DFT results

Within DFT-PBE, wurtzite InP (space group P63mc) (at 1.5 GPa) is found to have a cell length a of 4.173 Å, a length of lattice vector c of 6.849 Å, a theoretical density of 4.689 g/cm³, a mean distance to the closest neighbouring atom of 2.558 Å, a shortest In nearest-neighbour distance of 2.558 Å and a longest center-to-vertex distance in the In coordination polyhedron of 2.566 Å. Experimentally, InP (P63mc) has a = 4.142, c = 6.801 Å (nanostructure, X-ray diffraction). Experimentally, InP (cubic, F-43m) at ambient pressure has a density of 4.81 g/cm³ (300 K).
Within DFT-PBEsol, CdMnTe2 (space group Cm) (+0.75% strain applied along the [010] axis) is found to have a cell length a of 7.647 Å, a b of 4.534 Å, a length of lattice vector c of 7.688 Å, a theoretical density of 5.570 g/cm³, a mean distance to the closest neighbouring atom of 2.698 Å and a shortest Cd nearest-neighbour distance of 2.781 Å.